{"formula": "ZrBe2", "sg": "P6/mmm", "case": "compare: mixture", "xc": "PBEsol", "volume in PBEsol [Å³ per atom]": 13.33, "formation energy in PBEsol [eV per atom]": -0.158}
{"formula": "RhTe", "sg": "P63/mmc", "case": "compare: structure", "xc": "PBEsol", "volume in PBEsol [Å³ per atom]": 19.48, "formation energy in PBEsol [eV per atom]": -0.324, "experiment": "volume = 19.51 Å³/atom (diffraction)"}